Calculated properties

Compound  Space group  Method  Result  measured
tetragonal InNi5P  P4/mmm, tetragonal  DFT-PBEsol  phonon-limited resistivity at 300 K along the best direction 8.70 μΩ cm; ratio of the highest to the lowest resistivity by direction 1.57; phonon-limited resistivity at 77 K by Ziman's formula 1.63 μΩ cm; rise of the phonon-limited resistivity with temperature at 300 K 0.372 % per K; Drude lifetime of the electrons at 300 K 46.4 fs; plasma energy in PBEsol 3.03 eV  -
Ta2N  P-31m  DFT-r2SCAN  phonon-limited resistivity at 300 K along the best direction 18.89 μΩ cm  -
tetragonal Rh2LaB2  I4/mmm, tetragonal  DFT-PBEsol  phonon-limited resistivity at 300 K along the best direction 12.45 μΩ cm; ratio of the highest to the lowest resistivity by direction 1.97; resistivity at 300 K of a square wire 8 nm wide 22.0 μΩ cm  -
Li3Pd2Pt  R-3c  DFT-r2SCAN  phonon-limited resistivity at 300 K along the best direction 3.11 μΩ cm  -
tetragonal AgPdMg  P4mm, tetragonal  DFT-PBEsol  phonon-limited resistivity at 300 K along the best direction 3.28 μΩ cm; ratio of the highest to the lowest resistivity by direction 1.34; phonon-limited resistivity at 77 K by Ziman's formula 0.72 μΩ cm; rise of the phonon-limited resistivity with temperature at 300 K 0.36 % per K; Drude lifetime of the electrons at 300 K 28.1 fs; plasma energy in PBEsol 6.64 eV  -
hexagonal Ga2Ir3La  P6/mmm, hexagonal  DFT-PBEsol  phonon-limited resistivity at 300 K along the best direction 14.16 μΩ cm; ratio of the highest to the lowest resistivity by direction 8.41; phonon-limited resistivity at 77 K by Ziman's formula 7.75 μΩ cm; rise of the phonon-limited resistivity with temperature at 300 K 0.34 % per K; Drude lifetime of the electrons at 300 K 4.7 fs; plasma energy in PBEsol 5.48 eV  -
tetragonal CuHfSiAs  P4/nmm, tetragonal  DFT-PBEsol  phonon-limited resistivity at 300 K along the best direction 12.67 μΩ cm; ratio of the highest to the lowest resistivity by direction 3.75; phonon-limited resistivity at 77 K by Ziman's formula 1.86 μΩ cm; rise of the phonon-limited resistivity with temperature at 300 K 0.40 % per K; Drude lifetime of the electrons at 300 K 24.5 fs; plasma energy in PBEsol 3.45 eV  -
monoclinic SnLi  P2/m, monoclinic  DFT-r2SCAN  phonon-limited resistivity at 300 K along the best direction 11.29 μΩ cm; ratio of the highest to the lowest resistivity by direction 2.68; phonon-limited resistivity at 77 K by Ziman's formula in r2SCAN 2.99 μΩ cm; rise of the phonon-limited resistivity with temperature at 300 K in r2SCAN 0.35 % per K; Drude lifetime of the electrons at 300 K in r2SCAN 7.5 fs; plasma energy in r2SCAN 6.59 eV  -
hexagonal BeLi2Si  P6_3/mmc, hexagonal  DFT-PBEsol  phonon-limited resistivity at 300 K along the best direction 14.45 μΩ cm; ratio of the highest to the lowest resistivity by direction 3.99; phonon-limited resistivity at 77 K by Ziman's formula 1.13 μΩ cm; rise of the phonon-limited resistivity with temperature at 300 K 0.48 % per K; Drude lifetime of the electrons at 300 K 29.8 fs; plasma energy in PBEsol 2.92 eV  -
hexagonal Ga2Sr2I  P6_3/mmc, hexagonal  DFT-PBEsol  phonon-limited resistivity at 300 K along the best direction 69.42 μΩ cm; ratio of the highest to the lowest resistivity by direction 5.30; phonon-limited resistivity at 77 K by Ziman's formula 19.77 μΩ cm; rise of the phonon-limited resistivity with temperature at 300 K 0.34 % per K; Drude lifetime of the electrons at 300 K 12.3 fs; plasma energy in PBEsol 2.04 eV  -
cubic OsRuTi2  Fm-3m, cubic  DFT-PBEsol  phonon-limited resistivity at 300 K along the best direction 4.65 μΩ cm; ratio of the highest to the lowest resistivity by direction 1.00; phonon-limited resistivity at 77 K by Ziman's formula 0.43 μΩ cm; rise of the phonon-limited resistivity with temperature at 300 K 0.40 % per K; Drude lifetime of the electrons at 300 K 50.0 fs; plasma energy in PBEsol 4.59 eV  -
LaCu2Si2  I4/mmm  DFT-PBEsol  phonon-limited resistivity at 300 K along the best direction 11.90 μΩ cm; ratio of the highest to the lowest resistivity by direction 1.05; phonon-limited resistivity at 77 K by Ziman's formula 1.76 μΩ cm; rise of the phonon-limited resistivity with temperature at 300 K 0.38 % per K; Drude lifetime of the electrons at 300 K 16.2 fs; plasma energy in PBEsol 4.96 eV  -
hexagonal Al2Ac2I  P6_3/mmc, hexagonal  DFT-PBEsol  phonon-limited resistivity at 300 K along the best direction 22.69 μΩ cm; ratio of the highest to the lowest resistivity by direction 7.76; phonon-limited resistivity at 77 K by Ziman's formula 6.29 μΩ cm; rise of the phonon-limited resistivity with temperature at 300 K 0.352 % per K; Drude lifetime of the electrons at 300 K 19.1 fs; plasma energy in PBEsol 2.83 eV  -
rhombohedral Zr2CTe2  R-3m, rhombohedral  DFT-r2SCAN  phonon-limited resistivity at 300 K along the best direction 72.96 μΩ cm; ratio of the highest to the lowest resistivity by direction 22.86; phonon-limited resistivity at 77 K by Ziman's formula in r2SCAN 17.87 μΩ cm; rise of the phonon-limited resistivity with temperature at 300 K in r2SCAN 0.37 % per K; Drude lifetime of the electrons at 300 K in r2SCAN 3.8 fs; plasma energy in r2SCAN 3.47 eV  -
orthorhombic Al4Ru3Li  Pmmm, orthorhombic  DFT-r2SCAN  phonon-limited resistivity at 300 K along the best direction 11.91 μΩ cm; ratio of the highest to the lowest resistivity by direction 1.47; phonon-limited resistivity at 77 K by Ziman's formula in r2SCAN 1.98 μΩ cm; rise of the phonon-limited resistivity with temperature at 300 K in r2SCAN 0.378 % per K; Drude lifetime of the electrons at 300 K in r2SCAN 15.2 fs; plasma energy in r2SCAN 4.81 eV  -
trigonal Be2CuNi2Si  P-3m1, trigonal  DFT-PBEsol  phonon-limited resistivity at 300 K along the best direction 7.91 μΩ cm; ratio of the highest to the lowest resistivity by direction 1.43; phonon-limited resistivity at 77 K by Ziman's formula 1.07 μΩ cm; rise of the phonon-limited resistivity with temperature at 300 K 0.40 % per K; Drude lifetime of the electrons at 300 K 11.5 fs; plasma energy in PBEsol 6.97 eV  -
tetragonal Th2Sb2AsSe  P4mm, tetragonal  DFT-PBEsol  phonon-limited resistivity at 300 K along the best direction 8.12 μΩ cm; ratio of the highest to the lowest resistivity by direction 94.38; phonon-limited resistivity at 77 K by Ziman's formula 2.16 μΩ cm; rise of the phonon-limited resistivity with temperature at 300 K 0.35 % per K; Drude lifetime of the electrons at 300 K 17.3 fs; plasma energy in PBEsol 4.83 eV  -
tetragonal RhCeGeN  P4/nmm, tetragonal  DFT-r2SCAN  phonon-limited resistivity at 300 K along the best direction 21.75 μΩ cm; ratio of the highest to the lowest resistivity by direction 4.62; phonon-limited resistivity at 77 K by Ziman's formula in r2SCAN 4.69 μΩ cm; rise of the phonon-limited resistivity with temperature at 300 K in r2SCAN 0.37 % per K; Drude lifetime of the electrons at 300 K in r2SCAN 26.0 fs; plasma energy in r2SCAN 2.53 eV  -
BaLaOs2N4  P4/mmm  DFT-PBEsol  phonon-limited resistivity at 300 K along the best direction 6.65 μΩ cm; ratio of the highest to the lowest resistivity by direction 5.62; phonon-limited resistivity at 77 K by Ziman's formula 1.13 μΩ cm; rise of the phonon-limited resistivity with temperature at 300 K 0.435 % per K; Drude lifetime of the electrons at 300 K 15.3 fs; plasma energy in PBEsol 5.90 eV  -
L21 InAg2Y  -  DFT-PBEsol  phonon-limited resistivity at 300 K along the best direction 20.38 μΩ cm; ratio of the highest to the lowest resistivity by direction 1.00; phonon-limited resistivity at 77 K by Ziman's formula 4.39 μΩ cm; rise of the phonon-limited resistivity with temperature at 300 K 0.34 % per K; Drude lifetime of the electrons at 300 K 10.0 fs; plasma energy in PBEsol 4.91 eV  -
orthorhombic Mn2WB4  Immm, orthorhombic  DFT-PBEsol  phonon-limited resistivity at 300 K along the best direction 10.15 μΩ cm; mean spin polarisation of a current that phonons alone scatter 38 %; size of the mean spin polarisation of a current that phonons alone scatter 38 %; largest spin polarisation along any direction of a current that phonons alone scatter 54 %  -
RaPtSb  P-6m2  DFT-PBEsol  phonon-limited resistivity at 300 K along the best direction 41.95 μΩ cm; ratio of the highest to the lowest resistivity by direction 12.46; phonon-limited resistivity at 77 K by Ziman's formula 14.00 μΩ cm; rise of the phonon-limited resistivity with temperature at 300 K 0.34 % per K; Drude lifetime of the electrons at 300 K 4.9 fs; plasma energy in PBEsol 4.04 eV  -
tetragonal ReNb3  P4/mmm, tetragonal  DFT-PBEsol  phonon-limited resistivity at 300 K along the best direction 5.31 μΩ cm; ratio of the highest to the lowest resistivity by direction 1.04; phonon-limited resistivity at 77 K by Ziman's formula 0.67 μΩ cm; rise of the phonon-limited resistivity with temperature at 300 K 0.37 % per K; Drude lifetime of the electrons at 300 K 15.4 fs; plasma energy in PBEsol 7.70 eV  -
orthorhombic rhodium silicide  -  DFT-PBEsol  phonon-limited resistivity at 300 K along the best direction 29.12 μΩ cm; ratio of the highest to the lowest resistivity by direction 9.02; phonon-limited resistivity at 77 K by Ziman's formula 9.69 μΩ cm; rise of the phonon-limited resistivity with temperature at 300 K 0.37 % per K; Drude lifetime of the electrons at 300 K 15.4 fs; plasma energy in PBEsol 2.36 eV  RhSi (P213): plasma energy = 1.39 eV (give or take 0.08, from 10 to 295 K, by optical reflectivity, on a single crystal)